DFT results

- Au₃O₄V [I-42m]: MACE-MPA-0 (machine-learned potential) lowest optical phonon frequency at Γ (imaginary shown as negative) -120.5 1/cm
- Sn4Se3Te [Pm]: GW (G0W0@r2SCAN) computed minimum direct band gap 1.075 eV
- Au2NiSn [P4/mmm]: HSE06 elastic constant C13 117.0 GPa, elastic constant C33 153.1 GPa, elastic constant C44 15.45 GPa, VRH Poisson's ratio 0.436, polycrystalline P-wave velocity 3.373 km/s, v_t (polycrystal) 1.134 km/s
- LuGeSi [Cmcm]: HISS V/N 19.3 Å³ per atom
- Cd₂MgO₅Zn₂ [I-4m2], +0.8% equibiaxial strain in (001): SCAN+rVV10 strain-induced change in total energy 0.540 meV per atom, mean in-plane stress (negative in compression) 0.587 GPa
- Co₂GaGe [Fm-3m], +1.5% uniaxial deformation along [111]: WC magnetic moment per atom 0.29 μ_B/atom
- P₄S₉ (tetraphosphorus nonasulfide) [P2₁/c], -1% uniaxial deformation along [100]: r2SCAN+D3(BJ) V/N 24.8 Å³ per atom [experimental value: unstrained P4S9 (P21/c): volume = 25.03 Å³/atom (diffraction)]
- B₄InNP₄ [R3m]: HSE06 V/N 12.6 Å³ per atom
- ordered Sn₀.₅Ge₀.₅C₂ [P-3m1]: SevenNet-l3i5 (machine-learned potential) (remark: without LO-TO splitting) ω_max(Γ) 948 1/cm
- CuMnO₂ [P-1]: MS2 largest on-site spin moment 3.587 Bohr magnetons [experimental value: ordered moment = 3.03 μB (triclinic low-temperature crednerite (C-1 setting), for Mn, 4 K, neutron powder diffraction)]
- Nb2WReTe8 [Pmm2]: rVV10 D(E) averaged from about 0.4 eV below to about 0.4 eV above E_F 0.592 states/eV per atom, Voigt–Reuss–Hill shear modulus 23.13 GPa, E_Hill 58.01 GPa, VRH Poisson's ratio 0.254
- Al₃MnNi₂Y₃ [P-62m], moments aligned ↑↑↓: r²SCAN largest on-site spin moment 3.262 Bohr magnetons